Calculated properties

Compound, Space group, Method, Remark, Result, experimental value
Sr4ThB10C10, "P4/m, tetragonal", GGA-PBEsol, -, mass per unit volume 4.74 g/cc; decomposition energy (negative if stable) 2 meV per atom; density of states at the Fermi energy 0.16 per eV per atom, -
Na15Mg4Al7Sn4O30(11-1) surface, "C2, monoclinic", r²SCAN, -, surface energy per unit area 0.9 J/m², -
rock-salt MgSe, Fm-3m, "the study of doping limits (r2SCAN+rVV10, against HSE06's band edges)", -, "E_pin(p-type) − E_VBM -0.15 eV; n-type Fermi-level pinning position below the conduction band edge -0.31 eV; higher of the two doping limits, each measured into the gap from its band edge -0.15 eV", -
Ta4Nb12C15, "P3m1, trigonal", r²SCAN, -, formation energy per atom -0.6 eV/atom, -
alpha-SeO2, -, r2SCAN+rVV10, -, V/N 14 Å³ per atom, "volume = 14.65 Å³/atom (173 K, diffraction)"
Hf5Ta2W2C9, "P-3m1, trigonal", r²SCAN, -, formation energy per atom -0.8 eV/atom, -
Al2Hf4N3, "P-3m1, trigonal", r²SCAN, -, net spin moment 0.0 Bohr magnetons per atom, -
Pt3Rh4Se13, P3, r2SCAN+rVV10, -, mass per unit volume 8.43 g/cc; crystal binding energy relative to isolated atoms 4.25 eV/atom; density of states at the Fermi energy 0.393 per eV per atom, -
CuMg4O5(310) surface, "Pnnm, orthorhombic", r²SCAN, -, surface energy per unit area 1.1 J/m², -
Ni13FeO14, "C2/m, monoclinic", r2SCAN+U, -, max. atomic moment 3.37 μB; magnetic polarization J 0.00 T; energy gain of the FM state over the most stable alternative spin configuration -106 meV per magnetic atom, -
NaLiTlMgSbSe4(0001) surface, "R3m, rhombohedral", r²SCAN, may be polar, surface energy per unit area 0.6 J/m², -
ordered Na0.4Li1.6O, "I4/mmm, tetragonal", r²SCAN, -, formation energy per atom -1.8 eV/atom, -
Ba2Zr6BCl17, I4/m, HSE, -, computed band gap 1.7 eV, -
MoTe5O18, "P-3, trigonal", r2SCAN+rVV10, -, net spin moment 0.0 Bohr magnetons per atom, -
YTa3O9, "P2_1/m, monoclinic", G0W0 with spin-orbit coupling, -, computed band gap 5.2 eV, -
Be7P3ON9, "Pmm2, orthorhombic", HSE, -, "computed smallest direct band-gap energy Eg,dir 4.24 eV", -